DFT results

crystal; space group; system; method; remark; result; observed
trigonal AlGeO₃; P-31m; -; HSE06; -; "HSE06 lattice thermal conductivity in the a direction at 300 K from the phonon BTE 56.18 W/(m·K); κL along b at 300 K (BTE, HSE06) 56.18 W/(m·K); lattice thermal conductivity along the c axis at 300 K (BTE, HSE06) 29.79 W/(m·K); phonon mean-free-path at a normalised accumulated thermal conductivity of 0.5 at 300 K (Peierls–Boltzmann equation, HSE06) 269.2 nm; isotropic average of κl at 300 K in the absence of isotopic disorder (HSE06 Boltzmann transport calculation) 49.14 W/(m·K); four-phonon scattering rate normalized to the total rate for heat-carrying phonons at 300 K (BTE at the HSE06 level) 2.4 %"; -
rhombohedral intermetallic MnIr₂Al₄; R-3m; -; r2SCAN; -; bulk modulus B 168 GPa; -
cubic intermetallic LaIn₃; Pm-3m; -; r2SCAN; -; electrical resistivity due to phonon scattering at 300 K in the direction of highest conductivity (r²SCAN plus any spin-orbit coupling correction) 18.19 μΩ·cm; -
FeB-type hafnium monosilicide; -; wavelength: 633, thickness: 10; r2SCAN; -; "lowest principal plasma energy 2.93 eV; ratio of the two largest principal plasma energies (smaller/larger) 0.95; R(633 nm) 53 %; quasi-static Q_LSPR (−ε1/ε2) at 633 nm 0.00; CIELAB L* 76; CIE a* 2"; -
hexagonal intermetallic PrMgPt; P-62m; -; r2SCAN; -; mean atomic volume 22.9 Å^3/atom; volume 22.48 Å³/atom (diffraction)
monoclinic C₁₀N₂SeF₆; P2₁; -; DD-r²SCANH with spin-orbit coupling; -; computed electronic band gap 3.70 eV; -
Hf₂AlC MAX phase; -; -; PBEsol; -; formation enthalpy -0.73 eV/atom; -
trigonal LiLuTeS; P3m1; temperature: 300, mass of: Li, mass: 107.9; Boltzmann equation in r²SCAN+rVV10, with Li's mass set to 107.9; -; "share of κ_lat due to interband phonon tunnelling at 300 K (r2SCAN, Boltzmann equation, mass substitution on one element) 1.78 %; relative weight of four-phonon processes in the scattering of heat-conducting phonons at 300 K after changing the mass of one atomic species (r2SCAN Boltzmann transport) 10.0 %; phonon mean free path at 50% cumulative lattice thermal conductivity at 300 K (BTE, r2SCAN, one element's mass changed) 61.2 nm; κL along a at 300 K (BTE, r2SCAN, one element's mass modified) 4.13 W/(m·K); phonon thermal conductivity along the b axis at T = 300 K from r²SCAN Boltzmann transport calculations with the mass of one atomic species modified 4.13 W/(m·K); lattice thermal conductivity along the c axis at 300 K (BTE, r2SCAN, one element's mass modified) 2.03 W/(m·K)"; -
orthorhombic CuInTeS; I2₁2₁2₁; -; Boltzmann equation in the hybrid HSE06; -; "off-diagonal share of the lattice thermal conductivity at 300 K in an HSE06 BTE calculation 2.06 %; lattice thermal conductivity anisotropy κ_max/κ_min at 300 K (HSE06) 1.17; κL along the lowest-κL direction (HSE06, 300 K) 4.24 W/(m·K); mean relative phonon linewidth at 300 K (HSE06) 2.9 %; average lattice thermal conductivity at 300 K from the Boltzmann transport equation (HSE06) 4.60 W/(m·K)"; -
tetragonal CsCuCdS₂ (cesium copper cadmium sulfide); I-4m2; (112) surface; r2SCAN; perhaps lowered by a distortion; surface energy 0.27 J m⁻²; -
ThRh4Zn3; R-3m; -; r2SCAN; -; bulk modulus B 155 GPa; -
CdAlSbTe; Pmn21; (010) surface; r²SCAN+rVV10; -; E_vac − E_VBM 5.00 eV; -